Within DFT-r2SCAN, cubic cesium silver cobalt iodide (Cs$_2$AgCoI$_6$) in Fm$\bar{3}$m, cubic is found to have a heat of formation of -0.83 eV per atom.
orthorhombic thorium selenide (ThSe$_2$) in Pnma, orthorhombic was studied in r²SCAN+rVV10, where its heat of formation equals -2.04 eV per atom.
Li3MgHg4 in Im-3m was studied in DFT-r2SCAN, where its heat of formation equals -0.35 eV per atom.
In the lab, RbICl2 (Pnma) shows a formation enthalpy of -491.3 kJ/mol (powder, reaction calorimetry with aqueous silver nitrate). cubic RbICl$_2$ in Pa$\bar{3}$, cubic was studied in DFT-r2SCAN, where its heat of formation equals -1.27 eV per atom.